First-principles data

* Sr2OTe (#129), at 300 K: r²SCAN+rVV10 lattice thermal conductivity 4.6 W/(m K), isotopically pure lattice thermal conductivity 4.7 W/(m K), lattice thermal conductivity in 100 nm grains 3.5 W/(m K), lattice thermal diffusivity 3.2 mm²/s, isochoric heat capacity 1.44 MJ/(m³ K), heat capacity weighted anharmonic linewidth percent of frequency 2.0
* Heusler Co2MnGa (Fm-3m), at 600 K: r2SCAN meta-GGA (remark: metallic, and in good metals electrons carry most of the heat; by PBEsol, their part is 26 W/(m K) at 300 K; the lattice part leaves out scattering by electrons, so may be too high) lattice thermal conductivity 15 W/(m K), isotopically pure lattice thermal conductivity 15 W/(m K), lattice thermal conductivity in 100 nm grains 12 W/(m K), lattice thermal diffusivity 4.2 mm²/s, isochoric heat capacity 3.54 MJ/(m³ K), heat capacity weighted anharmonic linewidth percent of frequency 0.94
* MgZn3S4 (I-42m), at 600 K: r2SCAN meta-GGA lattice thermal conductivity 8.2 W/(m K), isotopically pure lattice thermal conductivity 8.3 W/(m K), lattice thermal conductivity in 100 nm grains 3.9 W/(m K), lattice thermal diffusivity 4.1 mm²/s, isochoric heat capacity 1.98 MJ/(m³ K), heat capacity weighted anharmonic linewidth percent of frequency 3.2
* Na3FeS3 (#14), at 300 K: r2SCAN meta-GGA lattice thermal conductivity 0.89 W/(m K), isotopically pure lattice thermal conductivity 0.89 W/(m K), lattice thermal conductivity in 100 nm grains 0.80 W/(m K), lattice thermal diffusivity 0.50 mm²/s, isochoric heat capacity 1.76 MJ/(m³ K), heat capacity weighted anharmonic linewidth percent of frequency 4.7
* K2B2S7 (C2/c), at 300 K: r2SCAN meta-GGA lattice thermal conductivity 1.2 W/(m K), isotopically pure lattice thermal conductivity 1.2 W/(m K), lattice thermal conductivity in 100 nm grains 1.0 W/(m K), lattice thermal diffusivity 0.84 mm²/s, isochoric heat capacity 1.46 MJ/(m³ K), heat capacity weighted anharmonic linewidth percent of frequency 3.0
* GaAlTe2 (#187), at 300 K: r²SCAN+rVV10 lattice thermal conductivity (a) 19 W/(m K), lattice thermal conductivity (b) 19 W/(m K), lattice thermal conductivity (c) 1.0 W/(m K)
* half-Heusler HfIrSb (F-43m), at 300 K: r2SCAN meta-GGA lattice thermal conductivity 22 W/(m K), isotopically pure lattice thermal conductivity 22 W/(m K), lattice thermal conductivity in 100 nm grains 13 W/(m K), lattice thermal diffusivity 11 mm²/s, isochoric heat capacity 1.91 MJ/(m³ K), heat capacity weighted anharmonic linewidth percent of frequency 0.27
* Na3BeAlSi2O8 (#18), at 300 K: r2SCAN meta-GGA lattice thermal conductivity 4.0 W/(m K), isotopically pure lattice thermal conductivity 4.0 W/(m K), lattice thermal conductivity in 100 nm grains 2.8 W/(m K), lattice thermal diffusivity 1.7 mm²/s, isochoric heat capacity 2.33 MJ/(m³ K), heat capacity weighted anharmonic linewidth percent of frequency 2.6
* Zr2TiNi4Sb4 (#121), at 300 K: r2SCAN meta-GGA lattice thermal conductivity 8.1 W/(m K), isotopically pure lattice thermal conductivity 8.2 W/(m K), lattice thermal conductivity in 100 nm grains 4.6 W/(m K), lattice thermal diffusivity 4.1 mm²/s, isochoric heat capacity 1.98 MJ/(m³ K), heat capacity weighted anharmonic linewidth percent of frequency 0.61
* MgZnF4 (Pnc2), at 600 K: r2SCAN meta-GGA lattice thermal conductivity 3.3 W/(m K), isotopically pure lattice thermal conductivity 3.3 W/(m K), lattice thermal conductivity in 100 nm grains 2.9 W/(m K), lattice thermal diffusivity 0.93 mm²/s, isochoric heat capacity 3.58 MJ/(m³ K), heat capacity weighted anharmonic linewidth percent of frequency 5.0
* Rb2Mn3S4 (#72), at 300 K: r²SCAN+rVV10 lattice thermal conductivity (a) 2.2 W/(m K), lattice thermal conductivity (b) 1.9 W/(m K), lattice thermal conductivity (c) 1.5 W/(m K)
* MgZrN2 (#166), at 300 K: r2SCAN meta-GGA lattice thermal conductivity (a) 18 W/(m K), lattice thermal conductivity (b) 18 W/(m K), lattice thermal conductivity (c) 10 W/(m K)
* 2H-molybdenum ditelluride (#194), at 300 K: r²SCAN+rVV10 lattice thermal conductivity 18 W/(m K), isotopically pure lattice thermal conductivity 19 W/(m K), lattice thermal conductivity in 100 nm grains 8.9 W/(m K), lattice thermal diffusivity 12 mm²/s, isochoric heat capacity 1.53 MJ/(m³ K), heat capacity weighted anharmonic linewidth percent of frequency 0.39 [observed: thermal conductivity = 19 W/(m K) (single crystal, in the basal plane, 300 K, beam-offset TDTR)]
* columbite manganese niobate, at 300 K: r²SCAN+U lattice thermal conductivity 5.3 W/(m K), isotopically pure lattice thermal conductivity 5.3 W/(m K), lattice thermal conductivity in 100 nm grains 3.9 W/(m K), lattice thermal diffusivity 2.0 mm²/s, isochoric heat capacity 2.67 MJ/(m³ K), heat capacity weighted anharmonic linewidth percent of frequency 1.9
* SrLa2Se4 (#227), at 300 K: r²SCAN+rVV10 lattice thermal conductivity 2.2 W/(m K), isotopically pure lattice thermal conductivity 2.2 W/(m K), lattice thermal conductivity in 100 nm grains 1.6 W/(m K), lattice thermal diffusivity 1.9 mm²/s, isochoric heat capacity 1.13 MJ/(m³ K), heat capacity weighted anharmonic linewidth percent of frequency 1.6
* La2N2Se (C2/c), at 600 K: r2SCAN meta-GGA lattice thermal conductivity (a) 1.6 W/(m K), lattice thermal conductivity (b) 1.6 W/(m K), lattice thermal conductivity (c) 1.6 W/(m K)
* CaTaF7 (P21/m), at 300 K: r2SCAN meta-GGA lattice thermal conductivity 1.2 W/(m K), isotopically pure lattice thermal conductivity 1.2 W/(m K), lattice thermal conductivity in 100 nm grains 1.1 W/(m K), lattice thermal diffusivity 0.43 mm²/s, isochoric heat capacity 2.82 MJ/(m³ K), heat capacity weighted anharmonic linewidth percent of frequency 6.5
* MnGaAlO4 (#63), at 300 K: r²SCAN+U lattice thermal conductivity (a) 11 W/(m K), lattice thermal conductivity (b) 9.8 W/(m K), lattice thermal conductivity (c) 21 W/(m K)
* Bi4Te5S (Cm), at 300 K: r²SCAN+rVV10 lattice thermal conductivity 1.1 W/(m K), isotopically pure lattice thermal conductivity 1.1 W/(m K), lattice thermal conductivity in 100 nm grains 0.77 W/(m K), lattice thermal diffusivity 0.88 mm²/s, isochoric heat capacity 1.21 MJ/(m³ K), heat capacity weighted anharmonic linewidth percent of frequency 3.5
* Ti5Si4 (Pnma), at 600 K: r2SCAN meta-GGA (remark: metallic, and in good metals electrons carry most of the heat; the lattice part leaves out scattering by electrons, so may be too high) lattice thermal conductivity 4.7 W/(m K), isotopically pure lattice thermal conductivity 4.8 W/(m K), lattice thermal conductivity in 100 nm grains 3.7 W/(m K), lattice thermal diffusivity 1.8 mm²/s, isochoric heat capacity 2.64 MJ/(m³ K), heat capacity weighted anharmonic linewidth percent of frequency 1.1
* Sn3O4 (tritin tetroxide) (#135), at 600 K: r2SCAN meta-GGA lattice thermal conductivity (a) 2.6 W/(m K), lattice thermal conductivity (b) 2.6 W/(m K), lattice thermal conductivity (c) 4.8 W/(m K)
* Mo2SeS3 (P3m1), at 600 K: r²SCAN+rVV10 lattice thermal conductivity (a) 40 W/(m K), lattice thermal conductivity (b) 40 W/(m K), lattice thermal conductivity (c) 0.88 W/(m K)
* sulvanite Cu3NbTe4 (#215), at 600 K: r²SCAN+rVV10 lattice thermal conductivity 2.6 W/(m K), isotopically pure lattice thermal conductivity 2.7 W/(m K), lattice thermal conductivity in 100 nm grains 1.7 W/(m K), lattice thermal diffusivity 1.7 mm²/s, isochoric heat capacity 1.59 MJ/(m³ K), heat capacity weighted anharmonic linewidth percent of frequency 3.0
* Mg2SeS (R-3m), at 600 K: r2SCAN meta-GGA lattice thermal conductivity 2.7 W/(m K), isotopically pure lattice thermal conductivity 2.7 W/(m K), lattice thermal conductivity in 100 nm grains 2.2 W/(m K), lattice thermal diffusivity 1.3 mm²/s, isochoric heat capacity 2.13 MJ/(m³ K), heat capacity weighted anharmonic linewidth percent of frequency 6.0